HSE06@PBE predicts that LaYO3 (010) (C2/m) (5.7 Å film) has a calculated band-gap energy of 3.8 eV.
In the lab, bulk GeO2 (rutile, P42/mnm) shows a band gap of 4.68 eV (10 K, optical absorption). DFT-PBEsol gives rutile GeO2 (001) (P42/mnm) (5.8 Å film) a calculated band-gap energy of 2.3 eV.
GLLB-SC gives an isolated sheet of WO2 (P63/mmc) (3 layers) a calculated band-gap energy of 1.8 eV.
When Ag2Se (orthorhombic, P212121) is measured, the band gap is 0.15 eV. HSE06@PBE gives Ag2Se (Cmcm) a calculated band-gap energy of 1.3 eV.
DFT-HSE06 gives a sheet of Bi4O4Cl3Br (Amm2) (2 layers) a calculated band-gap energy of 3.5 eV.
In the lab, CdZn4S5 (alloy, F-43m) shows a band gap of 3.25 eV (film, 190 nm, optical absorption). DFT-PBEsol predicts that CdZn4S5 (R3m) has a calculated band-gap energy of 1.5 eV.
DFT-PBE predicts that L12 AuAg3 (111) (4.8 Å film) has a calculated band-gap energy of 0.0 eV.
DFT-PBE predicts that HgAs2O6 (P-31m) (remark: doubtful) has a calculated band-gap energy of 0.7 eV.